Calculated properties

Formula & Symmetry & System & Functional & Remark & Heat of formation [eV atom⁻¹] & experimental value \\
\hline
A15 PbNb$_3$ & Pm-3n & - & PET-OMAD-S (machine-learned potential) & - & 0.08 & formation enthalpy -41.6 kJ/mol (high-temperature direct synthesis calorimetry) \\
SnPdAg$_2$ & Pm & - & DFT-PBE & - & -0.11 & - \\
half-Heusler PdMnSb & - & ferromagnetic & SCAN & doubtful: it includes the strain energy of another functional's geometry & -0.52 & - \\
Ca2HfTeO6 & C2/m & - & DFT-PBE & - & -2.55 & - \\
Nb$_2$TiCN$_2$ & P-6m2 & - & DFT-PBEsol & - & -1.08 & - \\
PbAuLiN$_2$ & P-4m2 & - & PET-OMat-S (machine-learned potential) & - & 0.70 & - \\
TaMoW$_2$S$_8$ & P3m1 & - & SevenNet-0 (machine-learned potential) & doubtful: it includes the strain energy of another functional's geometry & -0.90 & - \\
ordered Hf$_{0.5}$Zr$_{0.5}$MoO$_4$ & C222 & - & DFT-r2SCAN & doubtful: it includes the strain energy of another functional's geometry & -2.84 & - \\
B$_6$N$_5$P & Cm & - & DFT-PBEsol & - & -0.85 & - \\
SrBiSe2F & - & sheet & SevenNet-l3i5 (machine-learned potential) & - & -1.75 & - \\
Sc2GaN3 & P-3m1 & - & DFT-PBE & - & -1.25 & - \\
β-Si$_3$N$_4$ & P6$_3$/m & - & PET-MAD-S 1.6 (machine-learned potential) & - & -1.31 & formation enthalpy -828 kJ/mol (powder, 298.15 K, fluorine combustion calorimetry) \\
Mg2Pd & P6222 & - & PW91 & doubtful: it includes the strain energy of another functional's geometry & -0.55 & - \\
ordered EuS$_{0.5}$Te$_{0.5}$ & P4/mmm & - & DFT-PBEsol & - & -1.86 & - \\
AlTc$_2$ & I4/mmm & - & DFT-PBEsol & - & -0.40 & - \\
CsCl-type InPd & - & - & DFT-PBEsol & - & -0.50 & formation enthalpy -122.8 kJ/mol, or -0.6364 eV/atom (powder, 320 K, liquid-tin solution calorimetry) \\
MgLaLuO4 & I4mm & - & SevenNet-0 (machine-learned potential) & - & -3.13 & - \\
ordered Hf$_{0.5}$Ti$_{0.5}$N & P4/mmm & - & PET-OMAD-S (machine-learned potential) & - & -1.92 & - \\
ordered Mg$_{0.8}$Hg$_{0.2}$O & R-3m & - & DFT-r2SCAN & doubtful: it includes the strain energy of another functional's geometry & -2.36 & - \\
ordered Ta$_{0.5}$Nb$_{0.5}$N & Pmm2 & - & DFT-PBE & - & -1.17 & - \\
SnZnSeTe & R3m & - & PET-OMat-S (machine-learned potential) & - & -0.34 & - \\
Ni$_{20}$Co$_3$P$_6$ & Fm-3m & - & DFT-PBE & - & -0.27 & - \\
PtWTe4 & P2/m & - & MS2 & doubtful: it includes the strain energy of another functional's geometry & -0.04 & - \\
In3GaBr3 & Pm-3m & - & DFT-PBE & - & -0.52 & - \\
ordered In$_{0.5}$Ga$_{0.5}$Sb & P3m1 & - & DFT-PBEsol & - & -0.07 & - \\
ordered Ge$_{0.5}$Sn$_{0.5}$V$_2$C$_2$ & P3m1 & - & DFT-PBEsol & - & 0.25 & - \\
AgZr$_2$C & P6$_3$/mmc & - & DFT-PBEsol & - & -0.50 & - \\
ordered Mg$_{0.375}$Cd$_{0.125}$Zn$_{0.5}$Se & Pm & - & DFT-PBE & - & -0.89 & - \\
V$_4$Li$_2$O$_{11}$ & C2/m & - & DFT-PBE & - & -2.31 & - \\
NiNbTi$_2$Si$_8$ & Pmm2 & - & DFT-PBE & - & -0.34 & - \\
HgZn$_2$SeTe$_2$ & I-4m2 & - & DFT-PBEsol & - & -0.36 & - \\
TaW & P4/nmm & - & DFT-PBE & - & -0.07 & - \\